## Mn2BaAs2 (#139)
vdW-DF2 results
longitudinal acoustic velocity (vL): 3.69 km/s
transverse sound speed cT: 2.04 km/s
Debye temperature: 230 K
expt.: Debye temperature = 246 K (tetragonal ThCr2Si2-type, calorimetric, low-temperature heat capacity)

## L12 Rh3Zr
LDA results
longitudinal acoustic velocity (vL): 6.15 km/s
transverse sound speed cT: 3.40 km/s
Debye temperature: 459 K
expt.: Debye temperature = 436 K (calorimetric)

## pyrite-type PtSb2
r²SCAN+D4 results
longitudinal acoustic velocity (vL): 4.52 km/s
transverse sound speed cT: 2.60 km/s
Debye temperature: 302 K
expt.: Debye temperature = 330 K (pyrite, single crystal, 0 K, calorimetric, approximate)

## hcp Tc
vdW-DF3-opt2 results
longitudinal acoustic velocity (vL): 6.65 km/s
transverse sound speed cT: 3.55 km/s
Debye temperature: 487 K
expt.: longitudinal speed of sound = 6220 m/s (hcp, polycrystal, 298 K), transverse speed of sound = 3270 m/s (hcp, polycrystal, 298 K), Debye temperature = 454 K (compiled low-temperature limit)

## rhombohedral Ni3S2
PBE+U results
longitudinal acoustic velocity (vL): 4.54 km/s
transverse sound speed cT: 2.17 km/s
Debye temperature: 286 K

## SrAuSi3 (I4mm)
RPBE results
longitudinal acoustic velocity (vL): 4.56 km/s
transverse sound speed cT: 2.50 km/s
Debye temperature: 303 K
expt.: Debye temperature = 410 K (polycrystal, calorimetric, low-temperature specific heat)

## hexagonal close-packed Zn
optB86b-vdW results
longitudinal acoustic velocity (vL): 4.13 km/s
transverse sound speed cT: 2.35 km/s
Debye temperature: 304 K
expt.: longitudinal speed of sound = 4170 m/s (298 K, rolled), transverse speed of sound = 2440 m/s (rolled), Debye temperature = 308 K (calorimetric, from low-temperature specific heat)

## B6P (#166)
rev-vdW-DF2 results
longitudinal acoustic velocity (vL): 13.2 km/s
transverse sound speed cT: 8.55 km/s
Debye temperature: 1355 K
expt.: Debye temperature = 1160 K (boron carbide type, from elastic constants, sound velocities)

## YIG (Fe5Y3O12)
PBE+U results
longitudinal acoustic velocity (vL): 6.87 km/s
transverse sound speed cT: 3.68 km/s
Debye temperature: 532 K
expt.: longitudinal speed of sound = 7.29 km/s (garnet, 293 K), transverse speed of sound = 3.87 km/s (garnet, single crystal), Debye temperature = 510 K

## CuCa2O3 (#71)
rVV10 results
longitudinal acoustic velocity (vL): 6.92 km/s
transverse sound speed cT: 3.88 km/s
Debye temperature: 538 K
expt.: Debye temperature = 513 K (polycrystal, calorimetric, heat capacity fit)

## Cr2CdSe4 spinel
r2SCAN results
longitudinal acoustic velocity (vL): 4.45 km/s
Debye temperature: 263 K
expt.: Debye temperature = 237 K (polycrystal, calorimetric, low-temperature heat capacity)

## Nb2CAs MAX phase
OFR2 results
longitudinal acoustic velocity (vL): 7.00 km/s
transverse sound speed cT: 4.02 km/s
Debye temperature: 544 K
expt.: Debye temperature = 520 K (211 MAX phase, calorimetric)

## wolframite-type WZnO4
AM05 results
longitudinal acoustic velocity (vL): 5.19 km/s
transverse sound speed cT: 2.51 km/s
Debye temperature: 373 K

## AlB2-type CrB2
MS2 results
longitudinal acoustic velocity (vL): 10.1 km/s
transverse sound speed cT: 6.42 km/s
Debye temperature: 1055 K
expt.: Debye temperature = 690 K (calorimetric, low temperature, acoustic modes only convention, low-temperature heat capacity)

## sperrylite (PtAs2)
r²SCAN+D4 results
longitudinal acoustic velocity (vL): 5.24 km/s
transverse sound speed cT: 3.08 km/s
Debye temperature: 386 K
expt.: Debye temperature = 325 K (approximate)

## trogtalite (CoSe2)
r2SCAN results
longitudinal acoustic velocity (vL): 4.89 km/s
transverse sound speed cT: 2.80 km/s

## GdRh2Si2 (I4/mmm)
revPBE+D3 results
longitudinal acoustic velocity (vL): 5.93 km/s
transverse sound speed cT: 3.44 km/s
Debye temperature: 451 K

## rock-salt PbTe (Fm-3m)
LDA results
longitudinal acoustic velocity (vL): 3.21 km/s
transverse sound speed cT: 1.85 km/s
Debye temperature: 181 K
expt.: longitudinal speed of sound = 2910 m/s, or 2.91 km/s (rock-salt, ultrasonic), transverse speed of sound = 1600 m/s, or 1.6 km/s (NaCl type), Debye temperature = 168 K (rocksalt, single crystal, calorimetric, thermal relaxation calorimetry)

## Magnéli phase V4O7
PBE+U results
longitudinal acoustic velocity (vL): 8.21 km/s
transverse sound speed cT: 4.33 km/s
Debye temperature: 656 K
expt.: Debye temperature = 729 K

## chalcopyrite CdSnP2 (I-42d)
vdW-DF-cx results
longitudinal acoustic velocity (vL): 4.59 km/s
transverse sound speed cT: 2.43 km/s
Debye temperature: 273 K
expt.: Debye temperature = 264 K (chalcopyrite)

## Cr (#229)
OFR2 results
longitudinal acoustic velocity (vL): 6.78 km/s
transverse sound speed cT: 4.31 km/s
Debye temperature: 615 K
expt.: longitudinal speed of sound = 6.65 km/s (isotropic), transverse speed of sound = 3999 m/s (bcc, polycrystal), Debye temperature = 630 K (compiled low-temperature limit)

## 3C-SiC (F-43m)
r²SCAN+D4 results
longitudinal acoustic velocity (vL): 12.4 km/s
transverse sound speed cT: 7.94 km/s
Debye temperature: 1184 K
expt.: longitudinal speed of sound = 11.2 km/s (cubic), Debye temperature = 1200 K (3C, quoted as acoustic-phonon Debye temperature, approximate); SiC (phase not stated): transverse speed of sound = 7.74 km/s (ceramic, SiC-B grade, density 3.23 g/cm3)

## NiLuC2 (#38)
r²SCAN+D4 results
longitudinal acoustic velocity (vL): 5.92 km/s
transverse sound speed cT: 3.45 km/s
Debye temperature: 502 K
expt.: NiLuC2 (monoclinic CDW superstructure, Cm): Debye temperature = 500 K (single crystal, calorimetric, low temperature specific heat)

## cubic perovskite IrBaO3
optB86b-vdW results
longitudinal acoustic velocity (vL): 5.31 km/s
transverse sound speed cT: 2.71 km/s
Debye temperature: 383 K
expt.: IrBaO3 (3C): Debye temperature = 335 K (calorimetric, low-temperature specific heat)

## diamond-cubic Ge (#227)
r²SCAN+rVV10 results
longitudinal acoustic velocity (vL): 5.26 km/s
transverse sound speed cT: 3.22 km/s
Debye temperature: 373 K
expt.: longitudinal speed of sound = 5400 m/s, or 5.4 km/s (low frequency), transverse speed of sound = 3.18 km/s (298 K, quasi-isotropic), Debye temperature = 370 K (diamond structure, approximate value)

## Mn2BaP2 (#139)
SCAN results
longitudinal acoustic velocity (vL): 4.66 km/s
transverse sound speed cT: 2.76 km/s
Debye temperature: 327 K
expt.: Debye temperature = 348 K (ThCr2Si2-type tetragonal, single crystal, calorimetric, low-temperature heat capacity)

## alpha-Zn3P2 (#137)
RPBE results
longitudinal acoustic velocity (vL): 4.80 km/s
transverse sound speed cT: 2.74 km/s
Debye temperature: 336 K
expt.: longitudinal speed of sound = 5290 m/s (polycrystal, ultrasonic), transverse speed of sound = 2501 m/s (polycrystal, ultrasonic), Debye temperature = 369 K (tetragonal, 160 K)

## CsH2PO4 (#11)
MS2 results
longitudinal acoustic velocity (vL): 3.33 km/s
transverse sound speed cT: 1.77 km/s
Debye temperature: 228 K

## A15 IrV3
BLYP results
longitudinal acoustic velocity (vL): 5.94 km/s
transverse sound speed cT: 3.23 km/s
Debye temperature: 441 K
expt.: Debye temperature = 445 K (calorimetric, specific heat)

## Al5Co2 (#194)
BLYP results
longitudinal acoustic velocity (vL): 6.99 km/s
transverse sound speed cT: 4.10 km/s
Debye temperature: 557 K
expt.: Debye temperature = 601 K (single crystal, calorimetric, relaxation calorimetry)

## YbB6 (#221)
PBEsol results
longitudinal acoustic velocity (vL): 6.80 km/s
transverse sound speed cT: 3.73 km/s
Debye temperature: 517 K
expt.: Debye temperature = 274 K

## Co3CeB2 (#191)
vdW-DF3-opt2 results
longitudinal acoustic velocity (vL): 6.70 km/s
transverse sound speed cT: 3.68 km/s
Debye temperature: 551 K
expt.: Debye temperature = 505 K (calorimetric, T^3 term of low-temperature specific heat)